DFT results

| Crystal | Space group | Method | Shear elastic modulus [GPa] | Young's modulus E [GPa] | lab value |
|---|---|---|---|---|---|
| barium zincate | P3₁21, no. 152 | r2SCAN | 36 | 96 | - |
| lanthanum gallium antimonide LaGaSb₂ | Cmcm, no. 63 | r²SCAN+rVV10 | 34 | 85 | - |
| Pd-Au-Al compound Pd₈AuAl | P4/m, no. 83 | r2SCAN | 47 | 130 | - |
| U3Hf4P8 | R-3m | r2SCAN | 66 | 162 | - |
| cuprous oxide | C2/m, no. 12 | r²SCAN+U+rVV10 | 5 | 14 | Cu2O (Pn-3m): Young's modulus = 30.12 GPa; Cu2O (cuprite, Pn-3m): shear modulus = 10.35 GPa |
| Ta-Fe-Cu compound TaFe₂Cu₃ | P6/mmm, no. 191 | PBEsol | 53 | 145 | - |
| Zr₈B₆N₄Te | P6̄m2, no. 187 | r2SCAN | 169 | 404 | - |
| tantalum niobium boride Ta₂NbB₆ | R3̄m, no. 166 | r2SCAN | 234 | 556 | - |
| Mg₄Fe₇V(SO₄)₈F₈ | P1̄, no. 2 | r²SCAN+U | 38 | 97 | - |
| lutetium scandium arsenide LuScAs₂ | I4₁/amd, no. 141 | r2SCAN | 62 | 151 | - |
| Fe-Ni-Ga-Al compound FeNi₁₁Ga₂Al₂ | P4/mmm, no. 123 | r2SCAN | 92 | 240 | - |
| X1-erbium monosilicate | - | r2SCAN | 60 | 159 | - |
| Pb₂ZnTeF₄ | Pmn2₁, no. 31 | r2SCAN | 19 | 49 | - |
| tantalum telluride Ta₃Te₂ | C2/m, no. 12 | r²SCAN+rVV10 | 26 | 66 | - |
| barium hafnium oxide Ba₃HfO₅ | Amm2, no. 38 | r2SCAN | 54 | 139 | - |
| calcium yttrium manganese oxide CaY₆Mn₅O₁₈ | P2₁, no. 4 | r²SCAN+U | 69 | 181 | - |
| HgInGaSe₂S₂ | C2, no. 5 | r2SCAN | 19 | 49 | - |
| MnBeZn₁₄Ge₁₆As₂₄P₈ | P1, no. 1 | r2SCAN | 46 | 114 | - |
| Fe-Hf-Al compound Fe₂HfAl | Fm3̄m, no. 225 | r2SCAN | 55 | 143 | - |
| TiPt6Zn | P4/mmm | r2SCAN | 98 | 259 | - |
| Sr₅BiCuTi₅O₁₈ | P3, no. 143 | r2SCAN | 79 | 201 | - |
| ScTiNb₂C₃N | R3m, no. 160 | r2SCAN | 199 | 480 | - |
| KNbTeO₆ | P312, no. 149 | r2SCAN | 24 | 64 | KNbTeO6 (phase not stated): shear modulus = 80.6 GPa (ceramic, 298 K), Young's modulus = 196 GPa (ceramic, 298 K) |
| nickel gold germanide Ni₆AuGe | P4/mmm, no. 123 | r2SCAN | 70 | 188 | - |
| barium strontium iron oxide BaSr₂Fe₂O₆ | I4/mmm, no. 139 | r²SCAN+U | 54 | 140 | - |
| strontium mercury titanium oxide SrHg₃Ti₄O₁₂ | Im3̄, no. 204 | r2SCAN | 89 | 233 | - |
| barium yttrium oxide Ba₃Y₄O₉ | R3, no. 146 | r2SCAN | 50 | 129 | - |
| La-Rh compound La₇Rh₆ | P6₃/m, no. 176 | r2SCAN | 21 | 56 | - |
| NiO2 | Fd-3m | r²SCAN+U | 73 | 182 | - |
| W-Co-In-Sn compound W₄Co₂InSn | Cmcm, no. 63 | r2SCAN | 94 | 239 | - |
| NaSc6HfTa2C6F6 | C2/m | r2SCAN | 58 | 140 | - |
| Zr₆Mo₁₂O₄₇Se | Cm, no. 8 | r²SCAN+rVV10 | 20 | 48 | - |